DFT results

Y-124 (Cmmm, no. 65)
functional: r2SCAN0
computed band gap: 2.19 eV

enargite-type copper(I) tetrathiophosphate
functional: r2SCANh
computed least direct gap: 2.27 eV

yttrium tritelluride (Cmcm, no. 63)
functional: PBEsol
volume: 29.1 Å³ per atom

tephroite (dimanganese silicate)
functional: PBE
volume: 11.8 Å³ per atom
measured: volume = 11.62 Å³/atom (diffraction)